Calculated properties

Crystal & Symmetry & System & Method & Remark & Result & measured \\
\hline
Hg$_{5}$MgSe$_{3}$Te$_{3}$ & P3m1, no. 156 & - & GGA-PBEsol & doubtful & c-axis length 21.82 Å & - \\
Ca$_{3}$BN$_{3}$ & P4/mmm, no. 123 & +1.5% uniaxial strain along [100] & GGA-PBEsol & - & c-axis length 8.038 Å; crystallographic density D$_{x}$ 2.841 g/cm³; average nearest-neighbor distance ⟨d$_{NN}$⟩ 1.895 Å; shortest N–X distance (X in the first shell) 1.353 Å; first-shell N bond distance (max.) 2.509 Å; strain averaged over the two transverse directions -0.318 % & unstrained Ca3BN3 (P4/mmm): a = 3.549, c = 8.214 Å (diffraction) \\
Sc$_{4}$YN$_{5}$ & I4/m, no. 87 & +1% biaxial strain in the (110) plane & GGA-PBEsol & - & c-axis length 4.612 Å; crystallographic density D$_{x}$ 4.694 g/cm³; average nearest-neighbor distance ⟨d$_{NN}$⟩ 2.215 Å; shortest Sc–X distance (X in the first shell) 2.187 Å; first-shell Sc bond distance (max.) 2.310 Å; lattice strain Δd/d$_{0}$ of the (110) planes -0.480 % & - \\
Sn$_{2}$NiPtZr$_{2}$ & R3m, no. 160 & -3% uniaxial strain along [1-100] & GGA-PBE & - & c-axis length 21.97 Å; crystallographic density D$_{x}$ 9.111 g/cm³; average nearest-neighbor distance ⟨d$_{NN}$⟩ 2.655 Å; shortest Ni–X distance (X in the first shell) 2.639 Å; first-shell Ni bond distance (max.) 2.713 Å; strain averaged over the two transverse directions 0.891 % & - \\
MoReO$_{6}$ & P4/mmm, no. 123 & -2% uniaxial strain along [100] & GGA-PBEsol & - & c-axis length 7.553 Å; crystallographic density D$_{x}$ 5.977 g/cm³; average nearest-neighbor distance ⟨d$_{NN}$⟩ 1.856 Å; shortest Mo–X distance (X in the first shell) 1.845 Å; first-shell Mo bond distance (max.) 1.926 Å; strain averaged over the two transverse directions 0.156 % & - \\
HgBa2Ca2Zn3O8 & P4/mmm & +0.8% uniaxial strain along [100] & GGA-PBEsol & - & c-axis length 15.31 Å; crystallographic density D$_{x}$ 6.086 g/cm³; average nearest-neighbor distance ⟨d$_{NN}$⟩ 2.134 Å; shortest Hg–X distance (X in the first shell) 2.000 Å; first-shell Hg bond distance (max.) 2.000 Å; strain averaged over the two transverse directions -0.280 % & - \\
TiZr$_{2}$HfO$_{8}$ & I-4, no. 82 & -2% uniaxial strain along [110] & GGA-PBEsol & - & c-axis length 10.37 Å; crystallographic density D$_{x}$ 6.845 g/cm³; average nearest-neighbor distance ⟨d$_{NN}$⟩ 1.972 Å; shortest Hf–X distance (X in the first shell) 2.027 Å; first-shell Hf bond distance (max.) 2.057 Å; strain averaged over the two transverse directions 1.001 % & - \\
Ni$_{3}$Co$_{3}$RuFe & P-4m2, no. 115 & -1% uniaxial strain along [100] & GGA-PBE & - & c-axis length 7.077 Å; crystallographic density D$_{x}$ 9.285 g/cm³; average nearest-neighbor distance ⟨d$_{NN}$⟩ 2.497 Å; shortest Ru–X distance (X in the first shell) 2.527 Å; first-shell Ru bond distance (max.) 2.559 Å; strain averaged over the two transverse directions 0.378 % & - \\
In2AsSb & R-3m & +1% biaxial strain in the (10-10) plane & GGA-PBE & - & c-axis length 21.75 Å; crystallographic density D$_{x}$ 6.641 g/cm³; average nearest-neighbor distance ⟨d$_{NN}$⟩ 2.927 Å; shortest In–X distance (X in the first shell) 2.866 Å; first-shell In bond distance (max.) 3.116 Å; lattice strain Δd/d$_{0}$ of the (10-10) planes -1.084 % & - \\
Pb$_{2}$Si$_{6}$C$_{7}$Ge & P3m1, no. 156 & -3.6% biaxial strain in the (0001) plane & rev-vdW-DF2 & doubtful & c-axis length 24.78 Å; lattice strain Δd/d$_{0}$ of the (0001) planes 0.240 % & - \\
octalithium stannate & R-3, no. 148 & +2% biaxial strain in the (10-10) plane & GGA-PBEsol & - & c-axis length 15.58 Å; crystallographic density D$_{x}$ 3.325 g/cm³; average nearest-neighbor distance ⟨d$_{NN}$⟩ 1.938 Å; shortest O–X distance (X in the first shell) 1.881 Å; first-shell O bond distance (max.) 2.148 Å; lattice strain Δd/d$_{0}$ of the (10-10) planes -1.188 % & unstrained Li8SnO6 (R-3): a = 5.46, c = 15.28 Å (X-ray diffraction) \\
NbLi$_{4}$O$_{4}$ & I4/m, no. 87 & -1.5% uniaxial strain along [100] & GGA-PBEsol & - & c-axis length 3.279 Å; crystallographic density D$_{x}$ 3.243 g/cm³; average nearest-neighbor distance ⟨d$_{NN}$⟩ 1.921 Å; shortest Nb–X distance (X in the first shell) 1.933 Å; first-shell Nb bond distance (max.) 1.935 Å; strain averaged over the two transverse directions 0.531 % & - \\
CoFe$_{2}$V & P4/mmm, no. 123 & -0.75% uniaxial strain along [100] & GGA-PBEsol & doubtful & c-axis length 5.449 Å; crystallographic density D$_{x}$ 8.270 g/cm³; average nearest-neighbor distance ⟨d$_{NN}$⟩ 2.435 Å; shortest Co–X distance (X in the first shell) 2.440 Å; first-shell Co bond distance (max.) 2.873 Å; strain averaged over the two transverse directions 0.268 % & - \\
NiCuRu & I4mm, no. 107 & - & GGA-PBEsol & doubtful & c-axis length 10.87 Å & - \\
NaFeN & P63mc & +0.5% biaxial strain in the (10-10) plane & GGA-PBE & - & c-axis length 9.922 Å; crystallographic density D$_{x}$ 3.959 g/cm³; average nearest-neighbor distance ⟨d$_{NN}$⟩ 2.066 Å; shortest Fe–X distance (X in the first shell) 1.797 Å; first-shell Fe bond distance (max.) 1.800 Å; lattice strain Δd/d$_{0}$ of the (10-10) planes -0.345 % & - \\
Bi$_{4}$Au$_{2}$YLa & P4mm, no. 99 & -1% uniaxial strain along [100] & GGA-PBEsol & - & c-axis length 9.723 Å; crystallographic density D$_{x}$ 11.62 g/cm³; average nearest-neighbor distance ⟨d$_{NN}$⟩ 3.100 Å; shortest Bi–X distance (X in the first shell) 2.939 Å; first-shell Bi bond distance (max.) 3.902 Å; strain averaged over the two transverse directions 0.377 % & - \\
K$_{5}$SeCl$_{3}$ & P-62m, no. 189 & - & LDA & doubtful & c-axis length 4.331 Å & - \\
NiCoSi$_{4}$ & R-3m, no. 166 & -1.6% biaxial strain in the (11-20) plane & GGA-PBE & - & c-axis length 36.80 Å; crystallographic density D$_{x}$ 4.994 g/cm³; average nearest-neighbor distance ⟨d$_{NN}$⟩ 2.276 Å; shortest Si–X distance (X in the first shell) 2.241 Å; first-shell Si bond distance (max.) 2.688 Å; lattice strain Δd/d$_{0}$ of the (11-20) planes 1.196 % & - \\
SnLi$_{4}$SiAs$_{4}$ & Amm2, no. 38 & - & GGA-PBEsol & doubtful & c-axis length 10.64 Å & - \\
Sn$_{5}$Si$_{9}$ & R3m, no. 160 & -2.4% uniaxial strain along [11-20] & GGA-PBE & - & c-axis length 71.83 Å; crystallographic density D$_{x}$ 3.964 g/cm³; average nearest-neighbor distance ⟨d$_{NN}$⟩ 2.464 Å; shortest Si–X distance (X in the first shell) 2.347 Å; first-shell Si bond distance (max.) 2.628 Å; strain averaged over the two transverse directions 0.537 % & - \\
Sn$_{3}$Se$_{2}$Te & I4/mmm, no. 139 & +1% biaxial strain in the (100) plane & GGA-PBEsol & - & c-axis length 18.37 Å; crystallographic density D$_{x}$ 6.288 g/cm³; average nearest-neighbor distance ⟨d$_{NN}$⟩ 2.994 Å; shortest Se–X distance (X in the first shell) 2.972 Å; first-shell Se bond distance (max.) 3.042 Å; lattice strain Δd/d$_{0}$ of the (100) planes -0.916 % & - \\
La2Mn2O3Se2 & I4/mmm & -1% uniaxial strain along [100] & r²SCAN & - & c-axis length 19.23 Å; crystallographic density D$_{x}$ 6.111 g/cm³; average nearest-neighbor distance ⟨d$_{NN}$⟩ 2.355 Å; shortest Mn–X distance (X in the first shell) 2.034 Å; first-shell Mn bond distance (max.) 2.061 Å; strain averaged over the two transverse directions 0.369 % & unstrained La2Mn2O3Se2 (I4/mmm): a = 4.127, c = 18.806 Å (single crystal, 100 K, single-crystal X-ray diffraction) \\
MoWO$_{6}$ & P4/n, no. 85 & -0.75% uniaxial strain along [100] & GGA-PBE & - & c-axis length 8.169 Å; crystallographic density D$_{x}$ 5.523 g/cm³; average nearest-neighbor distance ⟨d$_{NN}$⟩ 1.820 Å; shortest W–X distance (X in the first shell) 1.748 Å; first-shell W bond distance (max.) 1.916 Å; strain averaged over the two transverse directions 0.082 % & - \\
MAX-phase AlTi$_{2}$N & - & -0.5% biaxial strain in the (10-10) plane & GGA-PBEsol & - & c-axis length 13.46 Å; crystallographic density D$_{x}$ 4.442 g/cm³; average nearest-neighbor distance ⟨d$_{NN}$⟩ 2.243 Å; shortest N–X distance (X in the first shell) 2.057 Å; first-shell N bond distance (max.) 2.063 Å; lattice strain Δd/d$_{0}$ of the (10-10) planes 0.260 % & unstrained AlTi2N (P63/mmc): a = 2.989, c = 13.615 Å (powder, XRD); unstrained AlTi2N (hexagonal H phase, P63/mmc): density 4.3 g/cm³ (calculated from lattice parameters) \\
FeCu & I41/amd & - & GGA-PBE & doubtful & c-axis length 6.975 Å & - \\
T2-phase sodium niobium oxide & - & -0.5% biaxial strain in the (100) plane & GGA-PBEsol & - & c-axis length 3.933 Å; crystallographic density D$_{x}$ 4.624 g/cm³; average nearest-neighbor distance ⟨d$_{NN}$⟩ 2.075 Å; shortest Nb–X distance (X in the first shell) 1.967 Å; first-shell Nb bond distance (max.) 1.978 Å; lattice strain Δd/d$_{0}$ of the (100) planes 0.281 % & unstrained NaNbO3 (orthorhombic, Pbcm): density 4.55 g/cm³; unstrained NaNbO3 (phase II, tetragonal, P4/mbm): a = 5.564, c = 3.943 Å (873 K) \\
Ba2FeTaO6 & P4/mmm & +1.2% uniaxial strain along [100] & GGA-PBE & not the ground state & c-axis length 8.490 Å; crystallographic density D$_{x}$ 7.225 g/cm³; average nearest-neighbor distance ⟨d$_{NN}$⟩ 2.164 Å; shortest Ba–X distance (X in the first shell) 2.794 Å; first-shell Ba bond distance (max.) 3.081 Å; strain averaged over the two transverse directions -0.371 % & - \\
ZrTiBa$_{2}$O$_{6}$ & P4/mmm, no. 123 & +1% uniaxial strain along [100] & r²SCAN & - & c-axis length 4.115 Å; crystallographic density D$_{x}$ 6.109 g/cm³; average nearest-neighbor distance ⟨d$_{NN}$⟩ 2.187 Å; shortest Ti–X distance (X in the first shell) 1.985 Å; first-shell Ti bond distance (max.) 2.057 Å; strain averaged over the two transverse directions -0.234 % & - \\
Ru$_{2}$CaPbO$_{6}$ & I-42m, no. 121 & -2% uniaxial strain along [100] & GGA-PBE & - & c-axis length 8.070 Å; crystallographic density D$_{x}$ 7.497 g/cm³; average nearest-neighbor distance ⟨d$_{NN}$⟩ 2.098 Å; shortest O–X distance (X in the first shell) 1.995 Å; first-shell O bond distance (max.) 2.019 Å; strain averaged over the two transverse directions 0.680 % & - \\
SnPbBa$_{2}$O$_{6}$ & P4/mmm, no. 123 & +1.5% uniaxial strain along [100] & GGA-PBEsol & - & c-axis length 4.202 Å; crystallographic density D$_{x}$ 7.671 g/cm³; average nearest-neighbor distance ⟨d$_{NN}$⟩ 2.256 Å; shortest O–X distance (X in the first shell) 2.065 Å; first-shell O bond distance (max.) 2.171 Å; strain averaged over the two transverse directions -0.350 % & - \\
LaZnKH$_{6}$ & P3m1, no. 156 & - & GGA-PBEsol & doubtful & c-axis length 4.189 Å & - \\
LuZnKH$_{6}$ & P3m1, no. 156 & - & GGA-PBEsol & doubtful & c-axis length 4.129 Å & - \\